| formula | symmetry | case | method | remark | result | experimental value |
|---|---|---|---|---|---|---|
| trigonal Pb₅SnS₅Te | P3m1 | - | r2SCAN+rVV10 | - | theoretical ε(lowest unoccupied) − ε(highest occupied) 0.192 eV | - |
| rhombohedral Li₄BaAs₂ | R3̄m | (112̄0) surface, t_film = 11.1 Å | HISS | - | theoretical direct gap Eg,dir 1.812 eV | - |
| rhombohedral KNa₂LaI₆ | R3 | - | HSE06 | - | theoretical Eg 4.72 eV | - |
| chalcopyrite magnesium silicon arsenide | - | tin replacing arsenic, doped with 12.5% tin | PBEsol | doubtful: the moment doesn't fit the electron count, so bands are partly filled on this k-mesh | theoretical widest band gap in the vicinity of the Fermi level 0.200 eV; theoretical ε(lowest unoccupied) − ε(highest occupied) 0.000 eV | undoped MgSiAs2 (I-42d): band gap = 1.83 eV |
| triclinic CaSn₂S₅ | P1̄ | (110) surface, t_film = 7.7 Å | PBEsol | - | EA 5.46 eV | - |
| tetragonal CsKNa₂Mg₄Bi₄ | I4mm | - | r²SCAN | - | formation enthalpy -0.55 eV/atom | - |
| tetragonal BaAl₂Ge₂ | I4/mmm | silicon replacing germanium, on 1 of 10 sublattice sites | r²SCAN | - | mean density of states in a window of roughly ±0.4 eV centred on EF 0.207 states/eV per atom | - |
| tetragonal YPd₂Ge₂ | I4/mmm | (100) surface, t_film = 8.4 Å | PBEsol | - | mean density of states in a window of roughly ±0.2 eV centred on EF 0.596 states/eV per atom | - |
| trigonal MoMnGaC | P3̄m1 | (112̄0) surface, t_film = 4.4 Å | r²SCAN | - | mean density of states in a window of roughly ±0.2 eV centred on EF 0.433 states/eV per atom; spin polarisation of the electronic states near the Fermi level -3.09 %; max. atomic spin moment ms 3.130 Bohr magnetons | - |
| hexagonal Ti₅Co₃ | P6₃/mcm | neutral oxygen interstitial, periodic cell with 32 atoms | HSE06 | - | mean density of states in a window of roughly ±0.4 eV centred on EF 0.726 states/eV per atom | - |
| Th2S2SeH2 | R-3m | - | optB86b-vdW | - | effective mass of electrons 0.73 m₀ | - |
| tetragonal ScRu₂Ga₂ | P4/mbm | cadmium replacing gallium, on 1 of 12 sublattice sites | r2SCAN+D3(BJ)-ATM | - | mean density of states in a window of roughly ±0.4 eV centred on EF 0.383 states/eV per atom | - |